Calculated properties

crystal; space group; theory; calculated direct gap Eg,dir [eV]; experiment
tetragonal MgO6Ta2; P-42_1m; PBEsol; 3.345; MgO6Ta2 (P42/mnm): optical gap = 4.28 eV (at an unstated temperature, from the absorption edge in transmission, on a single crystal)